First-principles data

- cubic ordered Al$_{0.75}$In$_{0.25}$P (P$\bar{4}$3m, No. 215): PET-OMat-S (machine-learned potential) mean atomic volume 22 Å^3/atom
- trigonal HfZrCO (P3m1, No. 156): SevenNet-l3i5 (machine-learned potential) mean atomic volume 13 Å^3/atom
- rock-salt YS (Fm$\bar{3}$m, No. 225): r2SCAN mean atomic volume 21 Å^3/atom [experiment: volume 20.65 Å³/atom (diffraction)]
- K (Im-3m), at 3 GPa: PET-MAD-S 1.6 (machine-learned potential) mean atomic volume 49 Å^3/atom [experiment: K (Im-3m) at ambient pressure: volume 71.77 Å³/atom (66 K, diffraction)]
- cubic Al (Fm$\bar{3}$m, No. 225), at 5 GPa: MACE-MPA-0 (machine-learned potential) mean atomic volume 16 Å^3/atom [experiment: Al (Fm-3m) at ambient pressure: volume 16.41 Å³/atom (diffraction)]
- tetragonal Li$_{2}$CN$_{2}$ (I4/mmm, No. 139), -1% uniaxial strain along [001]: PBE mean atomic volume 12 Å^3/atom [experiment: unstrained Li2CN2 (I4/mmm): volume 11.78 Å³/atom (diffraction)]
- B2 PdCu, -1.2% biaxial strain in the (001) plane: SevenNet-0 (machine-learned potential) mean atomic volume 14 Å^3/atom [experiment: unstrained PdCu (Pm-3m): volume 13.34 Å³/atom (diffraction)]
- trigonal Al$_{2}$InN$_{3}$ (aluminum indium nitride) (P$\bar{3}$m1, No. 164): PBE mean atomic volume 10 Å^3/atom